Simulation summary

Calculations on orthorhombic HfNbTi2Si4 in Pmm2 (pressure: 6 GPa) with PBE yield a volume of 15.1 Å³ per atom. With PBEsol, we obtain for trigonal MgZn5O6 in P3m1 ((10-10) in-plane biaxial strain of -3%) a volume of 11.5 Å³ per atom. Calculations on rhombohedral CoAg in R-3m (magnetic moments reversed on every other (0001) plane) with WC yield a volume of 13.9 Å³ per atom. With PBEsol, we obtain for tetragonal V2Ir3Cu3 in P-4m2 (pressure: 10 GPa) a volume of 12.4 Å³ per atom. When unstrained EuCo2Al9 (P6/mmm) is measured, the volume is 17.40 Å³/atom (293 K, diffraction). With PBE, we obtain for EuCo2Al9 in P6/mmm (+3% uniaxial strain along [1-100]) a volume of 17.6 Å³ per atom. Calculations on SiSn in Pm-3m with r²SCAN yield a volume of 21.0 Å³ per atom. With r²SCAN, we obtain for Ba2ZrPbO6 in Fm-3m (+1.5% biaxial strain in the (111) plane) a volume of 15.6 Å³ per atom. With PBE, we obtain for orthorhombic KYCuO3 in Imm2 a volume of 13.9 Å³ per atom.